DFT results

Compound, Symmetry, System, Method, Remark, Calculated smallest direct gap [eV], experiment
3C-silicon carbide, F-43m, -, GW (G0W0@PBE), -, 5.618, "smallest direct gap = 6.0 eV (3C, 298 K)"
SrMgSe2, P4/mmm, -, GW (G0W0@PBE), -, 1.666, -
rock-salt indium(III) nitride, -, -, r²SCAN, -, 1.333, "InN (wurtzite, P63mc): band gap = 0.7 eV (298 K, approximate)"
ordered LiTa0.5Nb0.5O3, R-3, "(0001) plane strained biaxially by +4.5%, remaining dimensions unchanged", GGA-PBEsol, -, 2.662, -
Li2HfMoO6, R3, -1% uniaxial strain along [0001], HSE06@PBE, -, 4.456, -
kieserite-type MgH2SeO5, C2/c, "+3% strain along [010], no Poisson relaxation", HSE06@PBE, -, 5.342, -
YInAlN3, P21, -, HSE06@PBE, -, 3.181, -
ordered Hf0.25Zr0.25Ti0.5O2, I-4, -, WC, -, 3.333, -
Cs2Pb2Cl3Br3, P4mm, at 2 GPa, GGA-PBEsol, -, 1.862, "CsPbBr1.5Cl1.5 (alloy, Pnma) at ambient pressure: band gap = 2.72 eV"
Na4H3F, Pm-3m, "+1% strain along [110], no Poisson relaxation", HSE06@PBE, -, 5.859, -
In2CH2, I-4m2, -, WC, -, 1.091, -
cotunnite-type strontium hydride, Pnma, -2.4% equibiaxial strain in (001), HSE06@PBE, -, 4.959, -
LaAlO3 (LAO), Imma, -, HSE06@PBE, -, 5.660, "LaAlO3 (perovskite, R-3c): band gap = 5.6 eV"
ordered Ge0.25Si0.75O2, P-4, "(001) plane strained biaxially by +1.5%, remaining dimensions unchanged", HSE06@PBE, -, 7.116, -
NaCdSb, Pnma, -2.4% biaxial strain in the (100) plane, BLYP, doubtful: the gap is so narrow that the bands may be crossed or inverted, 0.112, -
Ga2AlNP2, Imm2, -, HSE06@PBE, -, 1.094, -
Si (silicon), -, -, GGA-PBEsol, -, 2.517, "smallest direct gap = 3.35 eV (crystalline silicon, E0' transition)"
ordered K0.5Li0.5Se, P63/mmc, -, HSE06@PBE, -, 1.807, -
ordered Hf0.5Ti0.5O2, I-4m2, -, RPBE, -, 2.425, -
BiAlO3, P3m1, -, r²SCANh, -, 2.840, -
ordered Zr0.75Hf0.25O2, Pmm2, uniaxially strained by +1% along [001], r²SCAN, -, 4.803, -
zinc-blende CdS, F-43m, -, PBE+D3, -, 1.007, "band gap = 2.42 eV (sphalerite, 298 K)"
ordered In0.25Ga0.25Al0.5P, Cm, -, r²SCAN, -, 2.106, -
cubic STO, Pm-3m, -, PBE0, -, 4.438, "smallest direct gap = 3.75 eV (perovskite, ellipsometry)"